DFT results

When NbZrN2 (C2/m) is calculated with AM05, the density of states within about 0.4 eV of the Fermi level is 0.400 states/eV per atom.
When Pt2LaGe2 (I4/mmm, No. 139) is calculated with GGA-PBEsol, the density of states within about 0.4 eV of the Fermi level is 0.645 states/eV per atom.
We ran HSE on Au2V (Cmcm, No. 63) (biaxially strained by -1.5% in the (001) plane) and found that its density of states within about 0.4 eV of the Fermi level is 0.300 states/eV per atom and its largest spin moment on one atom is 2.354 μB.
We ran HSE on AuAg3Ti4Zr4 (I4mm, No. 107) and found that its density of states within about 0.4 eV of the Fermi level is 0.530 states/eV per atom.
When Ti4Ta4TeSe3 (I4mm) is calculated with r²SCAN+rVV10+SOC, the density of states within about 0.4 eV of the Fermi level is 0.583 states/eV per atom.
We ran HSE06+D3(BJ) on Pt4NbS4Se6 (P3m1, No. 156) and found that its density of states within about 0.4 eV of the Fermi level is 0.146 states/eV per atom.
When Ir2Ru4Mn3Hf3 (P4/mmm, No. 123) is calculated with GGA-PBEsol, the density of states within about 0.4 eV of the Fermi level is 0.596 states/eV per atom, the spin polarisation near the Fermi level is 52.41 %, the shear modulus (Hill average) is 96.21 GPa, the Young's modulus (Hill average) is 251.6 GPa, the elastic constant C11 is 350.2 GPa and the elastic constant C12 is 106.1 GPa.
We ran SG4 on Pt3Nb (P21/m, No. 11) (at 5 GPa) and found that its density of states within about 0.4 eV of the Fermi level is 0.512 states/eV per atom.
When FeRh2In (Pm-3m) is calculated with LDA, the density of states within about 0.4 eV of the Fermi level is 0.812 states/eV per atom, the spin polarisation near the Fermi level is -62.80 % and the largest spin moment on one atom is 3.179 μB.
We ran GGA-PBEsol on HfZnLaAs3 (P21/m, No. 11) ([001] axis strained uniaxially by +2.4%) and found that its density of states within about 0.4 eV of the Fermi level is 0.146 states/eV per atom, its energy relative to the unstrained cell is 3.223 meV/atom and its uniaxial stress, positive in tension is 1.835 GPa.
When CuSnSiP3 (Cm) is calculated with r²SCAN, the density of states within about 0.4 eV of the Fermi level is 0.130 states/eV per atom.
We ran GGA-PBEsol on PtWGe (Pnma, No. 62) (in the TiPtGe lattice) and found that its density of states within about 0.4 eV of the Fermi level is 0.590 states/eV per atom.
We ran HSE on NiCoPd2Sb8 (P-1, No. 2) (+1.5% equibiaxial strain in (001), other strain components zero) and found that its density of states within about 0.4 eV of the Fermi level is 0.346 states/eV per atom, its energy relative to the unstrained cell is 7.117 meV/atom and its mean in-plane stress, positive in tension is 3.344 GPa.
When Ca8Zn6CdIn (Cmmm) is calculated with optPBE-vdW, the density of states within about 0.4 eV of the Fermi level is 0.669 states/eV per atom.
We ran MS-PBEl on MnAl12 (Im-3) (+0.75% uniaxial strain along [111]) and found that its density of states within about 0.4 eV of the Fermi level is 0.272 states/eV per atom.
When PbRh2Cr (I4/mmm, No. 139) (biaxially strained by +2% in the (001) plane) is calculated with LDA, the density of states within about 0.4 eV of the Fermi level is 0.785 states/eV per atom and the largest spin moment on one atom is 2.747 μB.
When Pd4CuAgSn2 (P4/nmm) is calculated with WC, the density of states within about 0.4 eV of the Fermi level is 0.401 states/eV per atom.
When V2TaIr9 (P4/mmm) is calculated with GGA-PBEsol, the density of states within about 0.4 eV of the Fermi level is 0.573 states/eV per atom, the shear modulus (Hill average) is 233.0 GPa, the Young's modulus (Hill average) is 573.5 GPa, the elastic constant C11 is 585.9 GPa, the elastic constant C12 is 241.3 GPa and the elastic constant C13 is 237.4 GPa.
As measured, Rh2USi2 (I4/mmm) has an ordered moment of 1.96 μB (for U, at 4.2 K, by neutron diffraction, on a polycrystal). We ran LDA on Rh2USi2 (Fmmm, No. 69) (biaxially strained by +2.25% in the (110) plane) and found that its density of states within about 0.4 eV of the Fermi level is 1.614 states/eV per atom and its largest spin moment on one atom is 1.700 μB.
When tantalum disulphide (P-6m2, No. 187) is calculated with r²SCAN, the density of states within about 0.4 eV of the Fermi level is 0.619 states/eV per atom.
We ran r²SCAN on Nb4GaC3 (P63/mmc) (+1.6% biaxial strain in the (0001) plane, other dimensions held) and found that its density of states within about 0.4 eV of the Fermi level is 0.314 states/eV per atom, its energy relative to the unstrained cell is 11.18 meV/atom and its mean in-plane stress, positive in tension is 8.554 GPa.
When PbSnPd6In4 (C2/m, No. 12) is calculated with SOGGA11, the density of states within about 0.4 eV of the Fermi level is 0.304 states/eV per atom.
We ran GFN1-xTB (tight binding) on Nb2SeS (Fmm2, No. 42) and found that its density of states within about 0.4 eV of the Fermi level is 1.869 states/eV per atom.
When CoTi2 (Fd-3m, No. 227) is calculated with TM, the density of states within about 0.4 eV of the Fermi level is 1.207 states/eV per atom.